{"compound": "In2V2O7 (indium vanadium oxide)", "space_group": "#109", "method": "r2SCAN+U", "magnetic moment per atom [μB per atom]": 0.18}
{"compound": "MnPd5S", "space_group": "P4/mmm", "method": "r²SCAN", "incompressibility [GPa]": 156}
{"compound": "Lu3PtAl3Ge2", "space_group": "P-62m", "method": "r2SCAN+rVV10", "magnetic moment per atom [μB per atom]": 0.00}
{"compound": "Sr4V4O11 (strontium vanadium oxide)", "space_group": "#65", "method": "r²SCAN", "D_calc [g/cm3]": 5.29, "energy above the convex hull of competing phases [meV/atom]": 17, "cohesive energy (E_coh) [eV/atom]": 5.96, "D(E_F) [per eV per atom]": 0.17}
{"compound": "Lu2WO6", "space_group": "P2/c", "method": "TASK", "TASK-calculated energy separation between the lowest direct gap and the fundamental gap [eV]": 0.00}
{"compound": "1T-titanium(IV) selenide", "method": "rev-vdW-DF2", "formation energy per atom [eV/atom]": -1.15}
{"compound": "Li3Cu2Al3 intermetallic", "space_group": "#160", "method": "r²SCAN", "formation energy per atom [eV/atom]": -0.24}
{"compound": "CuPt-ordered Ga0.5Al0.5As", "lab value": "Ga0.5Al0.5As (alloy, F-43m): thermal conductivity = 11 W/(m K) (alloy)", "method": "Boltzmann equation in r2SCAN+rVV10", "proportion of κ_L due to wave-like phonon tunnelling at 300 K (Boltzmann equation, r2SCAN) [%]": 0.16, "κ_ph anisotropy ratio (max/min, 300 K, r2SCAN-BTE)": 1.17, "lattice thermal conductivity along the least conductive direction at 300 K (BTE, r2SCAN) [W/(m·K)]": 39.67, "⟨Γ/ω⟩ (phonon BTE, r2SCAN, 300 K) [%]": 0.33, "mean κ_lat at T = 300 K obtained by solving the phonon Boltzmann equation with r2SCAN force constants [W/(m·K)]": 44.06}
{"compound": "Magnéli phase tetravanadium heptoxide", "method": "Boltzmann equation in the hybrid HSE06", "remark": "without scattering by spins", "lattice thermal conductivity anisotropy ratio κ_max/κ_min at 300 K (BTE, HSE06)": 1.34, "LTC in the most thermally resistive direction at 300 K from the phonon Boltzmann equation at the HSE06 level [W/(m·K)]": 10.34, "HSE06 lattice thermal conductivity κ_lat at 300 K, averaged over x, y and z [W/(m·K)]": 12.06}
{"compound": "Sr14Sn3As12 (strontium tin arsenide)", "space_group": "#146", "method": "r²SCAN", "largest eigenvalue of κ_lat (r2SCAN, phonon BTE, T = 300 K) [W/(m·K)]": 0.89}
{"compound": "Cu2CdSiSe2S2", "space_group": "#5", "method": "derived from AMSET without the carriers' screening of phonons (r2SCAN's bands fitted to HSE06's, with spin-orbit coupling), and from the phonons' Boltzmann equation (r2SCAN)", "maximum n-type thermoelectric figure of merit at 600 K (κ_L scaled from 300 K)": 0.185}
{"compound": "RbNbO3", "space_group": "P4mm", "method": "G0W0@r2SCAN (with r2SCAN's spin-orbit coupling added)", "theoretical G0W0+SOC direct band gap [eV]": 4.43, "theoretical minimum direct gap minus fundamental gap from G0W0 with spin-orbit coupling [eV]": 1.00}
{"compound": "Zn2MoO4(TeO3)", "space_group": "P21", "method": "HSE06", "theoretical electronic band gap [eV]": 4.88}
{"compound": "SC16 gallium monoarsenide", "lab value": "GaAs (F-43m): Young's modulus = 116 GPa; GaAs (zincblende, F-43m): shear modulus = 48.8 GPa (isotropic polycrystal average)", "method": "r²SCAN", "G [GPa]": 52, "modulus of elasticity [GPa]": 124}
{"compound": "Mn3Co3Ga2 intermetallic", "space_group": "#160", "method": "r2SCAN, harmonic", "frequency of the lowest-lying optic mode at the Brillouin-zone centre (r²SCAN, imaginary taken as negative) [1/cm]": 131, "largest vibrational wavenumber at the Brillouin-zone centre (r2SCAN, LO shift omitted) [1/cm]": 283, "lowest wavenumber of the cell-doubling phonons calculated with r2SCAN (negative if imaginary) [1/cm]": 69, "frequency of the leading phonon instability in r²SCAN (negative, 0 if no mode is unstable) [1/cm]": 0, "maximum phonon frequency (r2SCAN) [1/cm]": 297, "⟨ω_ph⟩ (r2SCAN) [1/cm]": 207}
{"compound": "NbPd5Ag2 intermetallic", "space_group": "#139", "method": "r2SCAN with the coupling to phonons", "r2SCAN Sommerfeld coefficient [mJ/(mol K²)]": 6.44}
{"compound": "Y2Pt3Ge5", "space_group": "Cmc21", "method": "anisotropic Eliashberg theory in r2SCAN", "r2SCAN superconducting critical temperature from the anisotropic Eliashberg equations [K]": 0.6}
{"compound": "Cs10Mo6N15 (cesium molybdenum nitride)", "space_group": "#167", "method": "HSE06", "formation energy per atom [eV/atom]": -0.40}
{"compound": "Ti3GaO (titanium gallium oxide)", "space_group": "#221", "method": "Meep, on r2SCAN", "contrast for dense lines and spaces on the mask [%]": 91.5, "reticle-induced offset in best focus between two pitches [nm]": 13.8}
{"compound": "Sr2GaSbO6", "space_group": "#87", "lab value": "band gap = 3.52 eV (powder, 295 K, diffuse reflectance)", "method": "r2SCANh", "theoretical electronic band gap [eV]": 3.22}
{"compound": "Sr3GeO5", "space_group": "#130", "method": "r2SCAN0", "static relative permittivity": 12.1}
{"compound": "zinc blende magnesium selenide", "space_group": "#216", "method": "G0W0@r2SCAN, with spin-orbit coupling where it matters, averaged at 300 K, over all directions", "average effective mass of holes in one-shot GW [m_e]": 1.283}
{"compound": "KAgZrTe3 (potassium silver zirconium telluride)", "space_group": "#63", "method": "r2SCAN+rVV10", "D_calc [g/cm3]": 5.73, "energy above the convex hull of competing phases [meV/atom]": 35, "cohesive energy (E_coh) [eV/atom]": 3.84}
{"compound": "MnPdO4 (manganese palladium oxide)", "space_group": "#109", "method": "r²SCAN", "formation energy per atom [eV/atom]": -1.20}
{"compound": "PmMgIn2", "space_group": "P4/mmm", "method": "r2SCAN+rVV10", "remark": "4f moments left out", "magnetic moment per atom [μB per atom]": 0.00}
{"compound": "SrSnGeO5", "space_group": "#2", "system": "gap: G0W0", "method": "the Bethe-Salpeter equation (on r2SCAN's bands)", "BSE-calculated electron–hole binding energy of the lowest-lying spin-singlet exciton [eV]": 0.421, "energy offset ΔE of the lowest optically bright exciton from the lowest singlet state [meV]": 321, "energy of the first non-dark singlet exciton relative to the lowest singlet [meV]": 321, "singlet–triplet energy gap ΔE_ST [meV]": 112.3}
{"compound": "YSc2Zn intermetallic", "space_group": "#62", "method": "r²SCAN", "incompressibility [GPa]": 53}
{"compound": "Zr3InC2 MAX phase", "method": "r²SCAN", "incompressibility [GPa]": 147}
{"compound": "ordered Mg0.2Zn0.8S", "space_group": "#36", "method": "a switching path (energies and Berry phases in r2SCAN)", "ideal polarisation reversal field [MV/cm]": 33.1}
{"compound": "Mg3MnNi8", "space_group": "R3m", "method": "r2SCAN+DMFT at 600 K with a fixed double counting", "remark": "with mostly assumed scattering", "paramagnetic-state power factor at 600 K from dynamical mean-field theory [μW/(cm K²)]": 0.0, "paramagnetic DMFT electronic thermal conductivity at 600 K [W/(m·K)]": 26.3}
{"compound": "La3Al2", "space_group": "Imm2", "system": "(112) surface", "method": "r²SCAN", "γ_surf [J m-2]": 0.86}
{"compound": "Pd8Sn2Ge (palladium tin germanide)", "space_group": "#123", "system": "(001) slab", "method": "r²SCAN", "γ_surf [J m-2]": 1.47}